DFT results

DFT-LDA run on GeO4Ti (space group Cmmm), neutral vacant O site (next to 2 Ge and 1 Ti), 24 atoms per supercell, pure elements as reference (remark: doubtful: it includes the strain energy of another functional's geometry) finished: ΔE_f = 4.58 eV
DFT (PBE) run on PbFCl-type ClOPr finished: lattice constant a = 4.047 Å, lattice constant c = 6.899 Å, ρ = 5.655 g/cm³, mean nearest-neighbor separation = 2.618 Å, smallest interatomic separation = 2.344 Å; vs lab value: a = 4.051, c = 6.802 Å (PbFCl type, 298 K)
LAK run on Hg2STe (space group R3m), Au atom occupying a Hg lattice site (next to 3 S and 1 Te), 1 in every 14 substituted (remark: doubtful: it includes the strain energy of another functional's geometry) finished: substitutional energy = 0.55 eV
DFT (PBE) run on LaNiSi (space group I41md), (1 0 0) surface, d_slab = 4.2 Å finished: mean nearest-neighbor separation = 2.478 Å, film thickness (nucleus to nucleus) = 2.987 Å, smallest interatomic separation = 2.266 Å
r2SCAN+D3(BJ)+SOC run on MoNbS4 (space group P-6m2), W atom occupying a Nb lattice site, +3% biaxial strain in the (0001) plane, 1/4 doping finished: DOS within ~0.4 eV of E_F = 0.260 states/eV per atom
r2SCAN+D3(BJ) run on GaInSe2 (space group P3m1), ultrathin sheet, number of layers: 1 (remark: doubtful) finished: electron affinity (EA) = 4.28 eV
r2SCAN meta-GGA run on AlInPSb (space group R3m) finished: lattice constant a = 4.277 Å, lattice constant c = 20.82 Å, ρ = 4.448 g/cm³, mean nearest-neighbor separation = 2.490 Å, smallest interatomic separation = 2.359 Å
r2SCAN meta-GGA run on Mg2SSe (space group R3m), (11-20) surface, d_slab = 14.2 Å finished: ionization potential = 6.51 eV
DFT-LDA run on CdZn3S2Se2 (space group P3m1), neutral Cd vacancy, 32-atom cell, from the pure elements (remark: doubtful: it includes the strain energy of another functional's geometry) finished: ΔE_f = 3.90 eV
r2SCAN meta-GGA run on BaN2 (space group C2/c), (010) surface, 4.4 Å film finished: surface energy = 0.73 J/m2
DFT (PBEsol) run on Ge3Si5 (space group P3m1) finished: calculated E_LUMO − E_HOMO = 0.143 eV
r2SCAN meta-GGA run on L12 Pt3Fe (space group Pm-3m), (111) surface, 8.9 Å film (remark: not the ground state) finished: work function φ = 5.33 eV
PET-OMat-S (machine-learned potential) run on rutile TiO2 (space group P42/mnm), (110) surface, 16.2 Å film finished: surface energy = 0.53 J/m2; vs lab value: TiO2 (rutile, P42/mnm): mean surface energy 2.2 J/m² (surface enthalpy)
DFT (PBE) run on Al2O3 (space group Pnnm) finished: lattice constant a = 4.708 Å, unit-cell edge length b = 9.707 Å, lattice constant c = 3.024 Å
DFT (PBE) run on MgZnO2 (space group R-3m), (10-10) surface, 4.3 Å film finished: calculated E_g (direct) = 0.852 eV; vs lab value: MgZnO2 (alloy, P63mc): band gap 4.5 eV (film)
r2SCAN meta-GGA run on AlAsGaSb (space group P3m1), (11-20) surface, d_slab = 8.3 Å finished: calculated E_g (direct) = 1.629 eV
DFT (PBE) run on Tc, (0001) film, about 9 Å thick, with Fe for the outermost Tc finished: mean nearest-neighbor separation = 2.640 Å, geometric thickness (center to center of the outermost atoms) = 6.361 Å, nearest-neighbor distance between a substituted site and the rest of the film = 2.667 Å
HSE06@PBE run on Zn5Se3Te2 (space group Imm2), (100) surface, 6.2 Å film finished: calculated VBM–CBM gap = 2.62 eV
PET-OMAD-S (machine-learned potential) run on Mg2STe3Zn2 (space group Cm) finished: bulk elastic modulus = 45 GPa
PET-OMAD-S (machine-learned potential) run on SnSi3C4 (space group P3m1) finished: E_form = 0.11 eV atom⁻¹
TPSS run on Ga2AlAs2Sb (space group P3m1), (11-20) surface, 10.3 Å film finished: electron affinity (EA) = 4.19 eV
DFT (PBEsol) run on Cu3Au-type Pt3V, (1 1 1) surface, d_slab = 11.3 Å finished: net magnetization = 0.24 μB/atom
MACE-MPA-0 (machine-learned potential) run on La3YAl4O12 (space group Im-3m) (remark: doubtful: the cell and its end members may not have kept one structure) finished: mixing enthalpy with respect to Pm-3m LaAlO3 and Pm-3m YAlO3 = 2.125 meV per atom
DFT (PBE) run on SeTeW (space group P63mc), ultrathin sheet, thickness of 2 layers (remark: doubtful) finished: CBM effective mass = 0.54 mₑ
LAK run on BeCd4Se2Te3 (space group Cm), (0 1 0) surface, d_slab = 6.5 Å finished: electron affinity (EA) = 3.62 eV
EAM (force field) run on Co6Cu (space group R-3m) finished: bulk elastic modulus = 165 GPa
DFT-LDA run on In4GaAs5 (space group Cm), neutral In vacancy (site 2 of 4), 30-atom cell, from the pure elements (remark: doubtful: it includes the strain energy of another functional's geometry) finished: ΔE_f = 3.41 eV
DFT-LDA run on C3Hf4N (space group Pm-3m) finished: ρ = 13.46 g/cm³, mean nearest-neighbor separation = 2.275 Å, lattice constant a = 4.551 Å, average bond length from C to its 6 closest atoms = 2.275 Å, average bond length from N to its 6 closest atoms = 2.275 Å
DFT (PBE) run on Al3As3MgMn6 (space group P-6m2) finished: ρ = 5.838 g/cm³, mean nearest-neighbor separation = 2.567 Å, lattice constant a = 5.098 Å, lattice constant c = 8.338 Å, average bond length from Al to its 6 closest atoms = 2.558 Å
DFT-LDA run on HfO4Ti (space group Pc), (0 1 0) surface, d_slab = 4.9 Å finished: electron affinity (EA) = 4.62 eV
DFT (PBE) run on IrPt2 (space group Immm) finished: lattice constant a = 2.801 Å, unit-cell edge length b = 3.916 Å, lattice constant c = 8.334 Å, ρ = 21.16 g/cm³, mean nearest-neighbor separation = 2.757 Å, smallest interatomic separation = 2.750 Å
HSE06@PBE run on Cl4MgZn (space group C2/m) finished: calculated VBM–CBM gap = 5.86 eV